PbSnZnSe$_3$ (No. 107)
functional: r2SCAN+rVV10
V/N: 25.6 A^3/atom

SbI3Cl8 (P-1)
functional: rev-vdW-DF2
V/N: 31.6 A^3/atom
lab value: volume 31.29 Å³/atom (diffraction)

Sr$_2$PbS$_3$ (No. 71)
functional: WC
V/N: 26.7 A^3/atom

Sr$_2$Rh$_2$GeSi (No. 99), -1% biaxial strain in the (001) plane
functional: GGA-PBEsol
V/N: 23.5 A^3/atom

Na2GeN2 (C2/m)
functional: PET-OMat-S+D3(BJ) (machine-learned potential)
V/N: 16.0 A^3/atom

Cs$_2$RbVOF$_5$ (No. 107)
functional: r²SCAN
V/N: 19.4 A^3/atom

GaAl$_2$C (No. 194)
functional: AM05
V/N: 13.3 A^3/atom

tetragonal SrC$_2$ (No. 139)
functional: GGA-PBEsol
V/N: 18.5 A^3/atom
lab value: volume 19.09 Å³/atom (diffraction)

Be6CdHgS8 (F-43m)
functional: DFT-LDA
V/N: 16.2 A^3/atom

Cr$_5$Rh (No. 123)
functional: GGA-PBEsol
remark: doubtful
V/N: 11.7 A^3/atom

InSeBr (No. 156)
functional: r2SCAN+D3(BJ)
V/N: 28.3 A^3/atom

FeSi (No. 14)
functional: r²SCAN
V/N: 10.8 A^3/atom

AgNbS$_3$ (No. 11)
functional: r2SCAN+D3(BJ)
V/N: 19.6 A^3/atom

ScPS$_4$ (No. 2), -1.5% biaxial strain in the (001) plane
functional: PET-OMAD-S+D3(BJ) (machine-learned potential)
V/N: 19.4 A^3/atom

TiIn$_2$AlO$_6$ (No. 146), -2% biaxial strain in the (0001) plane
functional: MACE-MPA-0 (machine-learned potential)
V/N: 11.0 A^3/atom

Cu4O3 (I41/amd)
functional: GGA-PBEsol
remark: doubtful
V/N: 11.8 A^3/atom
lab value: volume 12.09 Å³/atom (diffraction)